Simulation summary

[Tersoff (force field)] bct Si (I4/mmm), at 6 GPa: volume = 20.0 Å³/atom [lab value: Si (Fd-3m) at ambient pressure: volume 20.02 Å³/atom (300 K, diffraction)]
[PET-OMAD-S (machine-learned potential)] W2Ru5Al (Amm2): volume = 13.9 Å³/atom
[r²SCAN] orthorhombic KY2F7 (Cmmm): volume = 16.9 Å³/atom
[r²SCAN] rhombohedral CdB2GeO6 (R-3): volume = 9.7 Å³/atom
[PET-OMat-S+D3(BJ) (machine-learned potential)] trigonal CaAl2C2 (P-3m1), at 2 GPa: volume = 12.6 Å³/atom
[HSE03] tetragonal Mg3Co2Ga (P4/mmm) (remark: doubtful: it relaxed to a cell whose proportions differ from the given one's by over 8%): volume = 17.3 Å³/atom
[r²SCAN] cubic CoRh7 (Fm-3m) (remark: not the ground state): volume = 13.5 Å³/atom
[PBEsol] Ca3CdO4 (Pmmm): volume = 13.3 Å³/atom
[HSEsol] SbFeO3 (Pm) (remark: not the ground state): volume = 13.0 Å³/atom
[LDA] BaGa2Ge2 (I4/mmm): volume = 22.0 Å³/atom
[optB88-vdW] tetragonal ZrScAg8 (P4/m): volume = 18.1 Å³/atom
[LDA] BaZnGe (P63/mmc): volume = 25.8 Å³/atom [lab value: volume 27.68 Å³/atom (diffraction)]
[r2SCAN+rVV10] monoclinic AuCu3O2 (P2): volume = 13.7 Å³/atom
[PET-MAD-S 1.6 (machine-learned potential)] tetragonal ZrTiAs (I4/mmm): volume = 17.8 Å³/atom
[r2SCAN+D3(BJ)] SbSF (Pnma): volume = 18.7 Å³/atom
[PBEsol] trigonal Ir7Rh2 (P-31m): volume = 13.9 Å³/atom
[LDA] monoclinic VAs4 (C2/c): volume = 18.5 Å³/atom
[r2SCAN+D3(BJ)] rhombohedral Cu2SnCl6 (R3), +1.5% biaxial strain in the (0001) plane: volume = 23.4 Å³/atom
[LDA] tetragonal ordered Sr0.75Ca0.25Cl2 (I4/mmm): volume = 25.6 Å³/atom
[r²SCAN] trigonal CdBeSSe (P3m1): volume = 21.1 Å³/atom
[HSE06] monoclinic ordered Ba2Si0.5Ge0.5Te4 (Pm): volume = 38.4 Å³/atom
[MACE-MPA-0 (machine-learned potential)] CaC2-type barium dioxide, +0.75% uniaxial strain along [001]: volume = 17.5 Å³/atom [lab value: unstrained BaO2 (I4/mmm): volume 16.33 Å³/atom (diffraction)]
[PET-OMat-S (machine-learned potential)] tetragonal Si2CGe (I-42d), -1.5% biaxial strain in the (001) plane: volume = 14.8 Å³/atom
[PBEsol] calcium ferrite-type CaAl2O4 (Pnma): volume = 9.4 Å³/atom [lab value: CaAl2O4 (P21/c): volume 12.73 Å³/atom (diffraction)]
[PET-OMat-S+D3(BJ) (machine-learned potential)] 3R-MoSSe, +0.75% biaxial strain in the (0001) plane: volume = 18.7 Å³/atom
[rigid-ion Morse (force field)] trigonal Sr3Ti2ZrO9 (P-3m1), -1.2% biaxial strain in the (0001) plane: volume = 12.6 Å³/atom
[r2SCAN+SOC] Ag3O (P-31m): volume = 15.2 Å³/atom [lab value: volume 15.16 Å³/atom (diffraction)]
[PBEsol] monoclinic BiTeSe (C2/m): volume = 29.7 Å³/atom
[PBEsol] tetragonal ZrNi2As2 (I4/mmm): volume = 14.7 Å³/atom
[PBEsol] Ti5CuAl4 (P4/mmm): volume = 15.4 Å³/atom
[OFR2] cubic Ba2SnSbO6 (Fm-3m): volume = 14.6 Å³/atom
[PBEsol] tetragonal BaAuSn2Ge (I4mm): volume = 25.6 Å³/atom